First-principles data

PET-MAD-S 1.6 (machine-learned potential) predicts that NaGaSe₂ (I4̄2d) has a volume per atom of 26 Å3/atom.
r2SCAN predicts that TaMoCuPt (Pmmm) has an electronic density of states near the Fermi level (within about 0.2 eV) of 0.852 states/eV per atom, an avg. Fermi velocity vF of 4.030 10⁵ m/s, a direction-averaged Drude plasma frequency of 5.822 eV and a direction-averaged ρλ of 7.429 10⁻¹⁶ Ω m².
PBEsol gives BaZn2InSn (I-4m2) a ρ0λ within the basal plane of 13.16 10⁻¹⁶ Ω m², a (ρλ)_c of 27.17 10⁻¹⁶ Ω m², a ν (Hill average) of 0.258, a longitudinal acoustic velocity (polycrystalline average) of 3.579 km/s, a transverse sound velocity vt of the polycrystalline aggregate of 2.043 km/s and a Debye temperature from elastic constants of 233.1 K.
WC gives CaLaCd2 (Fm-3m) (on the lattice of CaLaRh2) an electronic density of states near the Fermi level (within about 0.2 eV) of 0.565 states/eV per atom and an avg. Fermi velocity vF of 5.571 10⁵ m/s.
r2SCAN predicts that HfZr2N2 (Immm) has a volume per atom of 14 Å3/atom.
As measured, LaInO3 (Pnma) at ambient pressure has a volume of 13.97 Å³/atom (295 K, diffraction). PBEsol predicts that lanthanum indate (P6₃/mmc) (at 4 GPa) has a volume per atom of 15 Å3/atom.
MACE-MPA-0 (machine-learned potential) gives Cu₃C (P6₃22) a volume per atom of 11 Å3/atom.
vdW-DF3-opt2 gives Na₂HgSiS₄ (I4̄2m) a ΔEf of -0.8 eV per atom.
LDA predicts that CdZn₃Te₄ (P4̄m2) (-0.8% biaxial strain in the (001) plane) has a volume per atom of 29 Å3/atom.
PBEsol gives NiAs-type SnCu (+2% biaxial strain in the (0001) plane, other dimensions held) a wavenumber of the lowest-lying optical phonon at the Brillouin zone centre (negative if imaginary) of 103.9 cm⁻¹.
vdW-DF2 predicts that Hf3Sn2SSe9 (P3m1) has an electron effective mass m* of 0.55 m₀.
PBEsol gives YCuSnS₃ (P2₁/m) (remark: without LO-TO splitting) a top zone-centre optical mode of 302 cm⁻¹.